First-principles data

Experimentally, unstrained BP (F-43m) has a volume of 11.68 Å³/atom (diffraction). According to GGA-PBEsol, cubic BP (biaxial ε_∥ = +1.2%, (110) plane) has a V/N of 11.8 A^3/atom.
According to GGA-PBE, orthorhombic SrCaTiSnO₆ (Pmmm) has a theoretical energy gap of 2.92 eV.